Simulation summary

Task: estimate the DFT (PBEsol) result for IrNiCu [I4mm] (at 7.5 GPa).
Answer: volume per atom 11.7 Å^3/atom

Q: What does DFT (PBEsol) give for SrCu2Si2 [Fmmm, no. 69]?
A: The volume per atom is 16.9 Å^3/atom.
In experiments on SrCu2Si2 (I4/mmm), the volume is 17.64 Å³/atom (diffraction).

Q: What does Stillinger-Weber (force field) give for Cd3S2Te [I-4m2]?
A: The volume per atom is 27.6 Å^3/atom.

Task: estimate the MS-PBEl result for chalcopyrite CuBSe2 (uniaxial strain ∥ [110]: -1.5%).
Answer: volume per atom 16.8 Å^3/atom